HSEsol gives SrMgSn(010) surface in Pnma (7.3 Å film) a calculated smallest direct gap of 0.409 eV.
DFT-r2SCAN gives a lead atom occupying an aluminum lattice site (Pb_Al) in orthorhombic YAlO₃ (1 in 8) a calculated widest gap near the Fermi level of 2.635 eV and a calculated gap between filled and empty levels of 0.520 eV.
DFT-HSE06 gives FeRhPd(100) surface in P4/nmm (6.7 Å film) a net magnetic moment of 1.57 μB per atom.
mBEEF predicts that a bismuth atom occupying a titanium lattice site (Bi_Ti) in NiAs-type TiSe (1 in 18) has a density of states within about 0.4 eV of the Fermi level of 0.718 states/eV per atom.
DFT-PBEsol predicts that a tellurium atom occupying a nickel lattice site (Te_Ni) in NiAl₂O₄ in I4₁/amd (1 in 4) has a density of states within about 0.4 eV of the Fermi level of 0.230 states/eV per atom, a spin polarisation near the Fermi level of -91.20 %, a net spin moment of the cell of 4 μB and a largest spin moment on one atom of 1.365 μB.
DFT-HSE06 gives Ba₃LaO₄(100) surface in I4/mmm (8.0 Å film) a density of states within about 0.2 eV of the Fermi level of 0.355 states/eV per atom.
DFT-HSE06 gives a neutral vacant oxygen site (Vac_O) (site 3 of 4) in ScAgP₂O₇ in C2 (33-atom cell) a calculated widest gap near the Fermi level of 4.816 eV and a calculated gap between filled and empty levels of 4.816 eV.
DFT-r2SCAN predicts that a neutral vacant nitrogen site (Vac_N) (4-fold site) in Al₃NP₂ in P3m1 (36-atom cell) has a mean outward shift of the defect site's first shell of neighbours of 0.085 Å and a largest shift of a host atom of 0.408 Å.
HISS predicts that a neutral interstitial xenon atom (Xeᵢ) in LaCu₂F₈ in I422 (33-atom cell) has a net spin moment of the cell of 3 μB and a largest spin moment on one atom of 0.967 μB.
DFT-HSE06 predicts that SrIn₅(100) surface in Cmmm (9.4 Å film) (remark: doubtful: it includes the strain energy of another functional's geometry) has a surface energy of 0.50 J/m².
DFT-r2SCAN gives NbRh₂Al(110) surface in P4/mmm (6.1 Å film) a density of states within about 0.2 eV of the Fermi level of 0.603 states/eV per atom.
DFT-PBEsol gives Sc₅HfZn₆(010) surface in Cmmm (20.9 Å film) a density of states within about 0.2 eV of the Fermi level of 1.057 states/eV per atom.
DFT-HSE06 predicts that NaAg₂TlSe₂(112̄0) surface in P3̄m1 (6.7 Å film) has a mean distance to the nearest neighbour of 2.717 Å, a distance between the film's outermost nuclei of 4.871 Å and a shortest distance between two atoms of 2.521 Å.
r2SCAN+SOC gives the (010) surface of Au2Ag7Ga2 in C2/m (8.0 Å film) a work function of 4.36 eV.
DFT (LDA) gives a neutral vacant selenium site (Vac_Se) (site 3 of 5) in Hf₄ZrSe₅Te₅ in P3m1 (45-atom cell) a density of states within about 0.4 eV of the Fermi level of 0.340 states/eV per atom.
rev-vdW-DF2 predicts that a chlorine atom occupying a bromine lattice site (Cl_Br) in demicheleite-(Br) (BiSBr) in Pnma (1 in 8) has a calculated widest gap near the Fermi level of 1.844 eV and a calculated gap between filled and empty levels of 1.844 eV. Experiment gives undoped BiSBr (Pnma) a band gap of 1.95 eV (experimental value quoted from Springer Materials).